Calculated properties

WMoO6 (P4mm), under 1.5 GPa by PBE -> lattice parameter a 5.323 Å, unit-cell parameter c 4.020 Å, density ρ 5.478 g/cc, mean distance to the closest neighbouring atom 1.821 Å, longest W–neighbour distance in the first coordination sphere 1.909 Å, volume change -1.420 %
rutile germanium(IV) oxide, ε_biax = +1.2% in the (001) plane by PBEsol -> lattice parameter a 4.479 Å, unit-cell parameter c 2.866 Å, density ρ 6.042 g/cc, mean distance to the closest neighbouring atom 1.883 Å, shortest O–X distance (X in the first shell) 1.883 Å, longest O–neighbour distance in the first coordination sphere 1.946 Å [expt.: unstrained GeO2 (P42/mnm): a = 4.395, c = 2.86 Å (X-ray diffraction); unstrained GeO2 (tetragonal, P42/mnm): density 6.24 g/cm³]
GaAlPSb (R3m), ε_biax = +3% in the (10-10) plane by PBEsol -> lattice parameter a 4.062 Å, unit-cell parameter c 20.74 Å, density ρ 4.098 g/cc, mean distance to the closest neighbouring atom 2.463 Å, shortest P–X distance (X in the first shell) 2.407 Å, longest P–neighbour distance in the first coordination sphere 2.497 Å
Ag5CuSn2 (Pm), uniaxial strain ∥ [100]: +0.5% by PBEsol -> lattice parameter a 5.072 Å, b-axis length 4.697 Å, unit-cell parameter c 5.882 Å, density ρ 9.959 g/cc, mean distance to the closest neighbouring atom 2.852 Å, shortest Sn–X distance (X in the first shell) 2.830 Å
titanium orthosilicate (TiSiO4) (Cmmm), uniaxial strain ∥ [001]: +1.5% by PBEsol -> lattice parameter a 6.199 Å, b-axis length 6.277 Å, unit-cell parameter c 2.827 Å, density ρ 4.225 g/cc, mean distance to the closest neighbouring atom 1.827 Å, shortest O–X distance (X in the first shell) 1.798 Å
Mo5Ag (P2/m), uniaxial strain ∥ [001]: -2% by PBE -> lattice parameter a 2.712 Å, b-axis length 4.542 Å, unit-cell parameter c 7.800 Å, density ρ 10.16 g/cc, mean distance to the closest neighbouring atom 2.668 Å, shortest Ag–X distance (X in the first shell) 2.712 Å
CoPdSi4 (R-3m) by r²SCAN -> lattice parameter a 3.842 Å, unit-cell parameter c 39.62 Å, density ρ 5.464 g/cc, mean distance to the closest neighbouring atom 2.325 Å, shortest Co–X distance (X in the first shell) 2.219 Å, longest Co–neighbour distance in the first coordination sphere 2.356 Å
NaYIr5Ag5 (Cmm2), at 3 GPa by PBEsol -> lattice parameter a 5.279 Å, b-axis length 9.278 Å, unit-cell parameter c 8.764 Å, density ρ 12.47 g/cc, mean distance to the closest neighbouring atom 2.629 Å, shortest Na–X distance (X in the first shell) 2.768 Å
boron nitride (BN) (P-6m2), ε_biax = +1% in the (0001) plane by r2SCAN+rVV10 -> lattice parameter a 2.527 Å, unit-cell parameter c 6.455 Å, density ρ 2.309 g/cc, mean distance to the closest neighbouring atom 1.459 Å, shortest N–X distance (X in the first shell) 1.459 Å, longest N–neighbour distance in the first coordination sphere 1.459 Å [expt.: unstrained BN (c-BN, F-43m): density 3.487 g/cm³ (298 K); unstrained BN (α, hexagonal, P-6m2): a = 2.504, c = 6.661 Å]
Sr2HfRuO6 (P4/mmm) by PBE -> lattice parameter a 5.722 Å, unit-cell parameter c 4.057 Å, density ρ 6.886 g/cc, mean distance to the closest neighbouring atom 2.176 Å, shortest Sr–X distance (X in the first shell) 2.861 Å, longest Sr–neighbour distance in the first coordination sphere 2.865 Å
NiFe (R-3m), ε_biax = +1% in the (0001) plane by PBEsol -> lattice parameter a 2.494 Å, unit-cell parameter c 12.14 Å, density ρ 8.725 g/cc, mean distance to the closest neighbouring atom 2.484 Å, shortest Fe–X distance (X in the first shell) 2.484 Å, longest Fe–neighbour distance in the first coordination sphere 2.494 Å [expt.: unstrained NiFe (tetrataenite, P4/mmm): density 8.275 g/cm³ (calculated from cell)]
HfZr2TiN4 (Pmm2), +1.5% biaxial strain in the (001) plane by r²SCAN -> lattice parameter a 3.222 Å, b-axis length 4.569 Å, unit-cell parameter c 6.294 Å, density ρ 8.329 g/cc, mean distance to the closest neighbouring atom 2.225 Å, shortest Ti–X distance (X in the first shell) 2.191 Å
SrAl2TiO6 (Imm2) by PBE -> lattice parameter a 5.435 Å, b-axis length 7.486 Å, unit-cell parameter c 5.149 Å, density ρ 4.525 g/cc, mean distance to the closest neighbouring atom 1.929 Å, shortest Sr–X distance (X in the first shell) 2.277 Å
Sn5Si3 (P1) by PBEsol -> lattice parameter a 6.199 Å, b-axis length 6.491 Å, unit-cell parameter c 6.506 Å, density ρ 5.505 g/cc, mean distance to the closest neighbouring atom 2.553 Å, shortest Sn–X distance (X in the first shell) 2.594 Å
W2Mo2S3Se5 (Cm) by r2SCAN+D3(BJ) -> lattice parameter a 26.19 Å, b-axis length 3.250 Å, unit-cell parameter c 5.630 Å, density ρ 7.454 g/cc, mean distance to the closest neighbouring atom 2.455 Å, angle β between the conventional lattice vectors a and c 102.4 deg
Cr4Co3AgO12 (Im-3) by PBE+U -> lattice parameter a 7.392 Å
rock-salt lithium bromide, under 0.5 GPa by r²SCAN -> lattice parameter a 5.426 Å, density ρ 3.612 g/cc, mean distance to the closest neighbouring atom 2.713 Å, shortest Li–X distance (X in the first shell) 2.713 Å, longest Li–neighbour distance in the first coordination sphere 2.713 Å, volume change -1.706 % [expt.: LiBr (Fm-3m) at ambient pressure: a = 5.49 Å (298 K); LiBr (NaCl structure, Fm-3m) at ambient pressure: density 3.464 g/cm³]
zirconium orthogermanate (ZrGeO4) (I-4m2), ε_biax = +1.5% in the (110) plane by LDA -> lattice parameter a 3.783 Å, unit-cell parameter c 10.35 Å, density ρ 5.109 g/cc, mean distance to the closest neighbouring atom 1.927 Å, shortest Zr–X distance (X in the first shell) 2.016 Å, longest Zr–neighbour distance in the first coordination sphere 2.182 Å
Sc3Ga2AlN6 (Cm), ε_biax = +1.6% in the (100) plane by PBE -> lattice parameter a 11.65 Å, b-axis length 3.429 Å, unit-cell parameter c 7.949 Å, density ρ 4.096 g/cc, mean distance to the closest neighbouring atom 2.002 Å, shortest Sc–X distance (X in the first shell) 2.065 Å
PdNi3Ge4 (Pm), under 5 GPa by PBEsol -> lattice parameter a 5.380 Å, b-axis length 3.429 Å, unit-cell parameter c 5.801 Å, density ρ 8.892 g/cc, mean distance to the closest neighbouring atom 2.345 Å, shortest Ni–X distance (X in the first shell) 2.280 Å
VF2Cl (P4/mmm), +1.5% biaxial strain in the (110) plane by PBE -> lattice parameter a 3.893 Å, unit-cell parameter c 4.848 Å, density ρ 2.812 g/cc, mean distance to the closest neighbouring atom 2.066 Å, shortest Cl–X distance (X in the first shell) 2.424 Å, longest Cl–neighbour distance in the first coordination sphere 2.424 Å
SrBi2O6 (P-31m), uniaxial strain ∥ [0001]: -1.5% by PBEsol -> lattice parameter a 5.596 Å, unit-cell parameter c 5.265 Å, density ρ 6.995 g/cc, mean distance to the closest neighbouring atom 2.169 Å, shortest O–X distance (X in the first shell) 2.123 Å, longest O–neighbour distance in the first coordination sphere 2.123 Å [expt.: unstrained SrBi2O6 (P-31m): a = 5.541, c = 5.34 Å (diffraction)]
W3ReSe8 (P-6m2), under 3 GPa by PBE+D3(BJ) -> lattice parameter a 3.235 Å, unit-cell parameter c 24.81 Å, density ρ 10.11 g/cc, mean distance to the closest neighbouring atom 2.521 Å, shortest Se–X distance (X in the first shell) 2.519 Å, longest Se–neighbour distance in the first coordination sphere 2.523 Å
W3MoGeSi7 (Cm), ε_biax = +1.2% in the (001) plane by r²SCAN -> lattice parameter a 12.62 Å, b-axis length 3.264 Å, unit-cell parameter c 8.463 Å, density ρ 9.130 g/cc, mean distance to the closest neighbouring atom 2.591 Å, shortest W–X distance (X in the first shell) 2.595 Å
MgZn5O6 (Cm) by PBEsol -> lattice parameter a 11.82 Å, b-axis length 3.249 Å, unit-cell parameter c 7.653 Å, density ρ 5.219 g/cc, mean distance to the closest neighbouring atom 1.970 Å, angle β between the conventional lattice vectors a and c 104.6 deg
YAl3Ga2N6 (P3m1) by PBEsol -> lattice parameter a 3.012 Å, unit-cell parameter c 14.73 Å, density ρ 5.644 g/cc, mean distance to the closest neighbouring atom 2.104 Å, shortest Y–X distance (X in the first shell) 2.298 Å, longest Y–neighbour distance in the first coordination sphere 2.299 Å
barium diazenide (BaN2) (C2/c) by r²SCAN -> lattice parameter a 7.163 Å, b-axis length 4.407 Å, unit-cell parameter c 7.261 Å, density ρ 4.955 g/cc, mean distance to the closest neighbouring atom 1.695 Å, angle β between the conventional lattice vectors a and c 104.8 deg [expt.: a = 7.171, b = 4.395, c = 7.236 Å (powder X-ray diffraction, on the paper's own axes)]
Zn2Al3 (C2/m), ε_biax = +1% in the (100) plane by PBEsol -> lattice parameter a 9.184 Å, b-axis length 2.832 Å, unit-cell parameter c 6.969 Å, density ρ 4.488 g/cc, mean distance to the closest neighbouring atom 2.764 Å, shortest Al–X distance (X in the first shell) 2.760 Å
SiGe (P3m1) by PBE -> lattice parameter a 3.971 Å, unit-cell parameter c 9.711 Å, density ρ 3.784 g/cc, mean distance to the closest neighbouring atom 2.407 Å, min. NN distance for Si 2.362 Å
RuIrCo (P3m1), at 12 GPa by PBEsol -> lattice parameter a 2.612 Å, unit-cell parameter c 6.244 Å, density ρ 15.85 g/cc, mean distance to the closest neighbouring atom 2.519 Å, shortest Co–X distance (X in the first shell) 2.500 Å, longest Co–neighbour distance in the first coordination sphere 2.612 Å
spinel Y2CdS4 (Fd-3m) by r²SCAN -> lattice parameter a 11.25 Å, density ρ 3.905 g/cc, mean distance to the closest neighbouring atom 2.617 Å, shortest S–X distance (X in the first shell) 2.569 Å, longest S–neighbour distance in the first coordination sphere 2.737 Å [expt.: a = 11.172 Å (spinel), density 3.94 g/cm³ (spinel, calculated from X-ray cell)]
LaLuAl2O6 (R32), +2.4% biaxial strain in the (0001) plane by r²SCAN -> lattice parameter a 5.430 Å, unit-cell parameter c 12.72 Å, density ρ 7.113 g/cc, mean distance to the closest neighbouring atom 2.009 Å, shortest O–X distance (X in the first shell) 1.911 Å, longest O–neighbour distance in the first coordination sphere 1.948 Å